Calculated properties

[GGA-PBE] 4H-SiC: lowest zone-center optical phonon frequency (negative if imaginary) = 190.7 cm⁻¹, ε∞ (isotropic average) = 7.101 [lab value: electronic permittivity 6.56 (4-layer polytype, in the basal plane, long-wavelength limit of Cauchy fit to measured indices)]
[PW91] Al2O3 in No. 160: theoretical smallest valence-to-conduction band gap at the same k-point = 4.062 eV [lab value: Al2O3 (α, R-3c): band gap 8.8 eV (direct)]
[GGA-PBEsol] In2PBr, free-standing 2D crystal, +1.2% biaxial strain in its plane: avg. NN distance rNN = 2.654 angstrom, thickness excluding van der Waals radii = 9.332 angstrom, minimum first-shell distance around P = 2.562 angstrom, first-shell P bond distance (max.) = 2.844 angstrom
[DFT-LDA] MnFeNi6 in No. 123, +1.5% biaxial strain in the (100) plane, other dimensions held: density of electronic states g(E) within roughly 0.2 eV on either side of the Fermi level = 0.717 states/eV per atom, electron spin polarization in an energy window around EF = -42.43 %, maximum site-projected spin moment = 3.500 Bohr magnetons
[GGA-PBE] HfPtSi in F-43m: enthalpy of formation = -0.98 eV/atom
[PET-OMat-S (machine-learned potential)] Nb2O5 in Pmm2: volume per atom = 13.0 Å^3/atom [lab value: Nb2O5 (C2/c): volume 11.91 Å³/atom (diffraction)]
[GGA-PBEsol] LiBiO3 in No. 167, -3% biaxial strain in the (0001) plane, other dimensions held (remark: doubtful): hole effective mass (harmonic mean over directions) = 2.636 mₑ
[rev-vdW-DF2] GaAlPSb in Pmm2: enthalpy of formation = -0.27 eV/atom
[GGA-PBE] Cd3HgZn2Se6 in No. 156, +0.75% biaxial strain in the (0001) plane: (0001) out-of-plane strain = -0.527 %
[PBE+D3(BJ)] ordered GaSe0.5S0.5 in No. 186, +1.5% biaxial strain in the (0001) plane: volume per atom = 23.5 Å^3/atom
[HSE] BiSb3Te6, free-standing 2D crystal: theoretical energy gap = 1.07 eV
[RPBE+D3] wurtzite AlAs in P63mc: volume per atom = 23.2 Å^3/atom [lab value: AlAs (F-43m): volume 22.67 Å³/atom (diffraction)]
[PBE+D3(BJ)] monoclinic MoTe2, -0.8% biaxial strain in the (001) plane: density of electronic states g(E) within roughly 0.4 eV on either side of the Fermi level = 0.363 states/eV per atom, E_strained − E_unstrained = 1.586 meV atom⁻¹, mean in-plane normal stress in the tension-positive convention = -1.243 GPa
[PET-OMat-S+D3(BJ) (machine-learned potential)] YScGa2N4 in No. 82: bulk modulus B0 = 141 GPa
[CHGNet 0.3.0 (machine-learned potential)] MgSi2 in No. 166, +1.6% uniaxial strain along [0001], other dimensions held: E_strained − E_unstrained = 0.791 meV atom⁻¹, uniaxial tensile stress (negative in compression) = 0.769 GPa
[GGA-PBEsol] MgCu2 in Fd-3m: enthalpy of formation = -0.14 eV/atom [lab value: formation enthalpy -35.1 kJ/mol (cubic, 298 K)]
[PET-OMat-S+D3(BJ) (machine-learned potential)] La2TaNbO8 in No. 5, -1.5% biaxial strain in the (100) plane: E_strained − E_unstrained = 3.651 meV atom⁻¹, mean in-plane normal stress in the tension-positive convention = -2.978 GPa
[PET-OMat-S (machine-learned potential)] Ba2TiSnO6 in No. 123, -1.5% biaxial strain in the (001) plane: volume per atom = 13.6 Å^3/atom
[vdW-DF-C09] C54-TiSi2, +3% uniaxial strain along [001], other dimensions held: density of electronic states g(E) within roughly 0.2 eV on either side of the Fermi level = 0.394 states/eV per atom
[GGA-PBE] W6Cr6B in Fd-3m: volume per atom = 13.4 Å^3/atom
[SevenNet-l3i5 (machine-learned potential)] MoMn3O8 in No. 10, +1% biaxial strain in the (001) plane: volume per atom = 10.7 Å^3/atom
[GGA-PBE] WVSSe3, free-standing 2D crystal, on the lattice of WMoSSe3 (remark: doubtful): workfunction = 5.21 eV
[GGA-PBE] FeCo2Pd in P4/mmm: density of electronic states g(E) within roughly 0.2 eV on either side of the Fermi level = 0.874 states/eV per atom, average electron speed at the Fermi level = 3.284 10⁵ m/s, electron spin polarization in an energy window around EF = -68.44 %, maximum site-projected spin moment = 2.821 Bohr magnetons
[r²SCAN] alpha-AgSbS2 in No. 15, +1.5% uniaxial strain along [001], other dimensions held: average electron effective mass = 0.64 mₑ